First-principles data

FePt (Pm-3m, No. 221) by GGA-PBE (remark: not the ground state) → net magnetization 1.72 μB/atom [expt.: FePt (L1_0, P4/mmm): saturation moment per atom = 1.7 μB (approximate value, magnetometry)]
RhHfSi (P-62m, No. 189) by GGA-PBEsol → E_form -1.10 eV atom⁻¹
ordered AlSe₀.₅S₀.₅ (P-6m2, No. 187) by DFT-LDA → E_form -0.85 eV atom⁻¹
AlB₃N₄ (Pmm2, No. 25) by DFT-LDA → calculated VBM–CBM gap 2.20 eV
ZrSi5C6 (R3) by GGA-PBE → calculated direct band gap 1.910 eV
lanthanum aluminium oxide (LaAlO₃) (I4/mcm, No. 140) by r²SCAN (remark: doubtful: it includes the strain energy of another functional's geometry) → E_form -3.68 eV atom⁻¹ [expt.: La2Al2O6 (R-3c): formation enthalpy = -3588 kJ/mol (298 K)]
PtSSe, freestanding sheet by r²SCAN (remark: doubtful) → valence band maximum below the vacuum level 6.62 eV
Pb₃C₂Ge (P3m1, No. 156) by PET-OMat-S (machine-learned potential) → C44 18.26 GPa, Voigt-Reuss-Hill Poisson ratio ν_VRH 0.344, aggregate compressional wave velocity VP 3.029 km s⁻¹, polycrystalline transverse sound velocity 1.477 km s⁻¹, Debye temperature ΘD from the average sound velocity 172.4 K
Si2N2O (Cmc21) by r²SCAN → calculated direct band gap 5.445 eV
YGaAl2N4 (P2/m) by GGA-PBEsol → conduction-band effective mass 0.27 m_0
RuAlLa₂O₆ (P4/mmm, No. 123) by PET-OMat-S (machine-learned potential) → VRH shear modulus G 59.51 GPa, Young's modulus (Voigt–Reuss–Hill average) 161.3 GPa, C11 314.5 GPa, C12 157.8 GPa, C13 91.23 GPa, C33 361.1 GPa
PbAlBa (P-6m2, No. 187) by PET-MAD-S 1.6 (machine-learned potential) → volume 33.8 Å3/atom
GaInScN₃ (P3m1, No. 156) by GGA-PBE → volume 11.6 Å3/atom
CSi₃ (P-4m2, No. 115) by GFN1-xTB (tight binding) → volume 16.0 Å3/atom
ZrTi2N2O (I4mm) by r²SCAN → calculated VBM–CBM gap 0.00 eV
CuSbF₂Cl₂ (Pmn2₁, No. 31) by PBEsol+D3(BJ) → calculated direct band gap 1.014 eV
ditantalum pentoxide (Ta₂O₅) (Cmmm, No. 65) by PBE0@PBE → calculated direct band gap 5.273 eV [expt.: Ta2O5 (Amm2): band gap = 4.0 eV (powder, diffuse reflectance)]
rhombohedral GeSe (R3m), +1% biaxial strain in the (0001) plane by GGA-PBEsol → lowest optical-branch frequency at the BZ center (negative for an imaginary mode) 41.68 cm^-1
ZnMg₆O₇ (R-3m, No. 166) by PET-OMAD-S+D3(BJ) (machine-learned potential) → volume 9.2 Å3/atom
HfTaTi2O8 (Cmmm) by GGA-PBE → maximum spin magnetic moment on a single atom 0.353 μB
L12 FeNi₃, P = 7.5 GPa by GGA-PBEsol → volume 10.3 Å3/atom [expt.: FeNi3 (Pm-3m) at ambient pressure: volume = 11.14 Å³/atom (diffraction)]
HfSi₄C₃Ge₂ (I-4m2, No. 119), [001] axis strained uniaxially by -1% by GGA-PBEsol → mean ε_trans 0.371 %
InGa3Te2Se2 (P3m1), +2% uniaxial strain along [0001] by PBE+D3(BJ) → unit-cell edge length a 3.984 Å, length of lattice vector c 16.67 Å, mass density 5.339 g/cm³, average nearest-neighbor distance ⟨dNN⟩ 2.576 Å, d_min(Ga–first shell) 2.451 Å, maximum distance from Ga to its first-shell neighbors 2.651 Å
Sc₂Sb₂SeTe₅ (Cm, No. 8) by PBE+D3(BJ) → volume 27.0 Å3/atom